Computed values

crystal & symmetry & theory & ΔE$_{f}$ [eV atom⁻¹] & experiment \\
\hline
B2 ScPt & Pm$\bar{3}$m, #221 & PBE0 & -1.33 & formation enthalpy -209.6 kJ/mol \\
Sr6PdP2N & P21/c & r2SCAN+rVV10 & -0.90 & - \\
CdSb-type ZnSb & - & rVV10 & -0.03 & formation enthalpy -3.5 kcal/mol (298 K) \\
A15 V$_{3}$Sn & - & PBE0 & -0.47 & formation enthalpy -66.9 kJ/mol (cubic, 298 K) \\
AlTi$_{4}$N$_{3}$ MAX phase & - & r2SCAN0 & -1.64 & - \\
Pt$_{2}$B & P6$_{3}$/mmc, #194 & r2SCAN0 & -0.27 & - \\
Sb$_{2}$Po$_{2}$S & R$\bar{3}$m, #166 & r2SCAN+rVV10 & -0.12 & - \\
RbBaFeH$_{6}$ & F$\bar{4}$3m, #216 & DFT (r2SCAN) & -0.34 & - \\
VOCl & Pmmn, #59 & r2SCAN0 & -2.65 & formation enthalpy -2.097 eV/atom (298.15 K) \\
Co$_{3}$Cr$_{3}$Te$_{2}$O$_{16}$ & Cm, #8 & r2SCAN+U & -1.44 & - \\
Sr$_{2}$NiSi & R3m, #160 & r2SCAN+rVV10 & -0.37 & - \\
Sm$_{5}$Ru$_{2}$ & C2/c, #15 & DFT (r2SCAN) & -0.28 & - \\
Ba$_{5}$As$_{3}$ & P6$_{3}$/mcm, #193 & r2SCAN+rVV10 & -1.29 & - \\
L12 LuPt$_{3}$ & Pm$\bar{3}$m, #221 & PBE0 & -1.16 & - \\
YPtSb & F-43m & revTPSS & -1.18 & - \\
OsSb2 & Pnnm & optB86b-vdW & 0.02 & formation enthalpy -22.2 kJ/mol (powder, high-temperature direct synthesis calorimetry) \\